Simulation summary

At the LDA level, Pb₃HgSe₄ (No. 123) shows an electronic density of states near the Fermi level (within about 0.2 eV) of 0.166 states/eV per atom.

According to rVV10, Na2PtI6 (R-3) has a frequency of the lowest Γ-point optical mode (negative values denote imaginary frequencies) of 35.99 cm^-1.

According to r2SCAN+SOC, TlMgScCl₆ (No. 149) has a calculated energy band gap of 3.75 eV.

According to HSE, HfV₃P₂ (No. 107) has a volume of 13.8 A^3/atom.

At the HSE level, AgMg₂BO₄ (No. 121) shows a volume of 10.5 A^3/atom.

According to HISS, Pd3Zn (Pm-3m) has a volume of 14.6 A^3/atom.

According to GAM, Cs4HgP2 (R-3m) has a C13 of 6.18 GPa, a C33 of 27.17 GPa, a C44 of 4.10 GPa, a νH of 0.315, a longitudinal wave velocity of the polycrystalline aggregate of 2.194 km s⁻¹ and a polycrystalline transverse sound velocity of 1.141 km s⁻¹.

According to GGA-PBEsol, GdGa₃O₆ (No. 146) ([0001] axis strained uniaxially by +1.2%) has a mean transverse strain ε_trans of -0.255 %.

At the GGA-PBEsol level, ordered In₀.₅Al₀.₅S (No. 15) (cell parameters taken from InAlSe₂) shows a calculated minimum direct band gap of 0.990 eV.

Experimentally, YCu (Pm-3m) has a = 3.476 Å. According to GGA-PBEsol, YCu (No. 221) has a cell length a of 3.424 Å, a mass per unit volume of 6.306 g/cm^3, an average nearest-neighbor distance of 2.965 Å and a mean Cu–neighbor distance (8 nearest neighbors) of 2.965 Å.

According to r²SCAN, MnGaGe (No. 129) (ε_biax = -3.6% in the (100) plane, all other strains zero) has a frequency of the lowest Γ-point optical mode (negative values denote imaginary frequencies) of 91.35 cm^-1.

According to r²SCAN, NbPt₂ (No. 227) (remark: without LO-TO splitting) has an ω_max(Γ) of 300 cm^-1.

According to GGA-PBEsol, Pt7Ag (Fm-3m) has a formation enthalpy of -0.01 eV atom⁻¹.

At the PET-MAD-S 1.6+D3(BJ) (machine-learned potential) level, NaAgF₂ (No. 166) shows a frequency of the lowest Γ-point optical mode (negative values denote imaginary frequencies) of 85.94 cm^-1.

According to GGA-PBEsol, Sc₂InBN₄ (No. 6) has a volume of 12.2 A^3/atom.

Experimentally, In6WO12 (R-3) has a volume of 12.19 Å³/atom (diffraction). At the HSE level, In₆WO₁₂ (No. 148) shows a volume of 12.3 A^3/atom.